First-principles data

rhombohedral HfCoF6 in R-3m by HSE06 => theoretical least direct gap 5.23 eV, theoretical band gap with spin-orbit coupling 5.14 eV
tetragonal SnSrK2Te4 in I-42m by HSE06 => theoretical least direct gap 1.64 eV, theoretical band gap with spin-orbit coupling 1.58 eV, theoretical least direct gap with spin-orbit coupling 1.58 eV
trigonal Cs3As2Cl9 in P-3m1 by r2SCAN+rVV10 => theoretical least direct gap 2.65 eV
tetragonal CrCaRb2Cl6 in I4/mmm by HSE06 => theoretical least direct gap 3.12 eV
monoclinic ZrInCuS3 in P21/m by HSE06 => theoretical least direct gap 1.09 eV, theoretical band gap with spin-orbit coupling 1.04 eV
monoclinic Au2BaGeTe2Se2 in C2 by HSE06 => theoretical least direct gap 0.83 eV, theoretical band gap with spin-orbit coupling 0.80 eV, theoretical least direct gap with spin-orbit coupling 0.82 eV
monoclinic CmCO in C2/m by HSE06 => theoretical least direct gap 3.85 eV, theoretical band gap with spin-orbit coupling 3.36 eV
Cs2AgP2O7 in Cc by HSE06 => theoretical least direct gap 2.14 eV
Er3CuGeS7 in P63 by HSE06 (remark: 4f levels left out) => theoretical least direct gap 2.76 eV
orthorhombic GeSe in Imm2 by r2SCAN+rVV10 => theoretical least direct gap 1.22 eV [measured: GeSe (Pnma): smallest direct gap = 1.15 eV (single crystal, room-temperature absorption)]
Cs3MoS3 in C2/m by HSE06 => theoretical least direct gap 1.89 eV, theoretical band gap with spin-orbit coupling 1.76 eV
monoclinic NpNaK2Br6 in P21/c by HSE06 => theoretical least direct gap 3.81 eV
KSn in I41/acd by HSE06 => theoretical least direct gap 1.34 eV, theoretical band gap with spin-orbit coupling 1.19 eV, theoretical least direct gap with spin-orbit coupling 1.32 eV
Rb3TlV2O8 in P-3m1 by r2SCAN => theoretical least direct gap 2.98 eV, theoretical band gap with spin-orbit coupling 2.99 eV
monoclinic CaSbO2I in P21/m by r2SCAN => theoretical least direct gap 3.69 eV, theoretical band gap with spin-orbit coupling 2.90 eV
monoclinic TaCaF7 in P21/m by HSE06 => theoretical least direct gap 7.88 eV, theoretical band gap with spin-orbit coupling 7.77 eV, theoretical least direct gap with spin-orbit coupling 7.85 eV